Compound & Space group & Case & Functional & Volume [Å3/atom] & experiment \\
\hline
olivine-type Cd2GeO4 & Pnma & - & r²SCAN+rVV10 & 13.6 & volume = 13.54 Å³/atom (diffraction) \\
tetragonal Al$_{2}$BiSb & I$\bar{4}$2d, tetragonal & - & r²SCAN+rVV10 & 30.5 & - \\
orthorhombic Tm₂PbS₄ & Pnma & - & DFT-r2SCAN & 23.8 & - \\
LiV2O4 & Fd-3m & - & DFT-r2SCAN & 9.9 & volume = 10.00 Å³/atom (295 K, diffraction) \\
Pb5Hf2Ti3O15 & Pmm2 & - & DFT-r2SCAN & 13.5 & - \\
monoclinic Cu$_{2}$ZrSe$_{3}$ & C2/m, monoclinic & - & r²SCAN+rVV10 & 20.7 & - \\
rhombohedral CaHg(CO$_{3}$)$_{2}$ & R$\bar{3}$, rhombohedral & - & DFT-r2SCAN & 12.3 & - \\
cubic Pd$_{6}$PtCu & Fm$\bar{3}$m, cubic & - & DFT-r2SCAN & 14.6 & - \\
monoclinic FeTh$_{5}$Se$_{4}$ & C2/m, monoclinic & non-spin-polarized & DFT-r2SCAN & 26.3 & - \\
cubic Ba$_{4}$TiSb$_{4}$ & P$\bar{4}$3n, cubic & - & r²SCAN+rVV10 & 40.2 & - \\
tetragonal Sr$_{5}$Ti$_{5}$O$_{13}$ & P4/m, tetragonal & - & DFT-r2SCAN & 12.9 & - \\
monoclinic BiCoSb$_{14}$Te$_{24}$ & Cm, monoclinic & - & r²SCAN+rVV10 & 32.2 & - \\
ZnBe2S3 & Cmc21 & - & DFT-r2SCAN & 16.0 & - \\
orthorhombic Sr$_{2}$PdO$_{3}$ & Immm, orthorhombic & - & DFT-HSE06 & 15.0 & volume = 15.10 Å³/atom (diffraction) \\
rhombohedral Hf$_{3}$MoC$_{4}$ & R$\bar{3}$m, rhombohedral & - & DFT-r2SCAN & 11.9 & - \\
Hf7SiO16 & P1 & - & SCAN & 11.1 & - \\
hexagonal SrRh$_{3}$Zn$_{2}$ & P6/mmm, hexagonal & - & r²SCAN+rVV10 & 17.2 & - \\
MgZn3Te4 & P-43m & - & DFT-r2SCAN & 29.9 & - \\
orthorhombic K$_{2}$LiGaAs$_{2}$ & Cmce, orthorhombic & - & r²SCAN+rVV10 & 24.2 & volume = 24.63 Å³/atom (diffraction) \\
Be8Cd7SnGe16P32 & I-4 & no spin & r²SCANh & 19.8 & - \\
rhombohedral CdIn$_{4}$P$_{4}$Se & R3m, rhombohedral & - & r²SCAN+rVV10 & 26.0 & - \\
SrMg2(PO4)2 & P-3 & - & PBE0 & 14.4 & - \\
rhombohedral YNiAl$_{4}$Ge$_{2}$ & R$\bar{3}$m, rhombohedral & - & DFT-r2SCAN & 18.4 & - \\
orthorhombic KSi$_{2}$N$_{3}$ & Cmc2$_{1}$, orthorhombic & - & DFT-r2SCAN & 11.2 & - \\
monoclinic Ba$_{2}$GeSb$_{2}$ & P2$_{1}$/c, monoclinic & - & r²SCAN+rVV10 & 36.3 & - \\
rhombohedral HfZrCN & R3m, rhombohedral & - & DFT-r2SCAN & 12.3 & - \\
monoclinic Na$_{2}$AsSe$_{2}$S & C2/m, monoclinic & - & vdW-DF3-opt2 & 25.8 & - \\
monoclinic Al$_{2}$Te$_{5}$ & C2/m, monoclinic & - & optB86b-vdW & 32.0 & - \\
monoclinic Al$_{6}$C$_{3}$N$_{2}$ & C2/m, monoclinic & - & DFT-r2SCAN & 11.1 & Al6C3N2 (R-3m): volume = 11.08 Å³/atom (diffraction) \\
monoclinic Cu$_{2}$GeTeS$_{2}$ & Cc, monoclinic & - & r²SCAN+rVV10 & 20.6 & - \\
V5C2 & P-1 & - & OFR2 & 11.2 & - \\
triclinic Ag$_{8}$Hg$_{3}$Ge$_{4}$WTe$_{8}$S$_{8}$ & P1, triclinic & - & r²SCAN+rVV10 & 26.8 & - \\